{"compound": "HgZnCl4", "system": "2D sheet", "method": "PBE+D4+U", "electron affinity (EA) [eV]": 4.95}
{"compound": "MgZn3Sn2Ge2N8", "space_group": "P1", "method": "DFT (PBE)", "mh* (harmonic average over directions) [m₀]": 0.402, "mixing energy relative to Zn2SnGeN4 and Mg2SnGeN4 in the Pc structure [meV atom⁻¹]": 2.295}
{"compound": "rock-salt NaF", "space_group": "Fm-3m, No. 225", "method": "DFT (PBE)", "lattice parameter a [angstrom]": 4.696, "D_calc [g cm⁻³]": 2.693, "mean nearest-neighbor separation [angstrom]": 2.348, "average nearest-neighbor distance around Na (CN = 6) [angstrom]": 2.348, "experiment": "a = 4.62 Å (298 K), density = 2.79 g/cm³ (293 K)"}
{"compound": "rutile WO2", "system": "(100) surface, 7.5 Å film", "method": "DFT (PBEsol)", "work function [eV]": 6.14, "experiment": "WO2 (P21/c): work function = 4.95 eV"}
{"compound": "LaPd2Sb2", "space_group": "P4/nmm, No. 129", "system": "Ge substitutional on Sb (5-fold site), 6.25% Ge", "method": "WC", "DOS within ~0.4 eV of EF [states/eV per atom]": 0.420}
{"compound": "PbBi2Sb2Te7", "space_group": "P3m1, No. 156", "system": "Mg substitutional on Sb (site 2 of 2), 1 in 6", "method": "PBE+D3(BJ)", "lattice parameter a [angstrom]": 4.341, "lattice parameter c [angstrom]": 23.58, "mean distance between the dopant and its 6 nearest neighbours [angstrom]": 2.977, "relative change in volume per atom [%]": -0.977}
{"compound": "cubic TiH2", "system": "(111) surface, 12.8 Å film", "method": "DFT (PBE)", "surface energy σ [J m⁻²]": 1.30}
{"compound": "Sc4AlN5", "space_group": "R-3m, No. 166", "method": "HSEsol", "calculated VBM–CBM gap [eV]": 0.92}